{"formula": "PbSr", "sg": "Cmcm, no. 63", "case": "(0 1 0) surface, 6.2 Å film", "xc": "PBE", "surface energy σ [J m⁻²]": 0.31}
{"formula": "L10 NiPt", "xc": "vdW-DF-cx", "electronic density of states near the Fermi level (within about 0.2 eV) [states/eV per atom]": 1.557, "⟨vF⟩ [10⁵ m/s]": 3.183, "spin polarisation near the Fermi level [%]": -49.32, "maximum spin magnetic moment on a single atom [Bohr magnetons]": 0.713, "experimental value": "Ni0.5Pt0.5 (alloy, Fm-3m): ordered moment = 0.28 μB (for Ni, magnetic diffuse neutron scattering)"}
{"formula": "B27-BTi", "case": "(0 0 1) surface, 9.1 Å film", "xc": "PBE", "electron work function [eV]": 3.66}
{"formula": "Cu4HfSe8TiZn2", "sg": "C2, no. 5", "xc": "PET-MAD-S 1.6 (machine-learned potential)", "atomic volume [Å3/atom]": 22.4}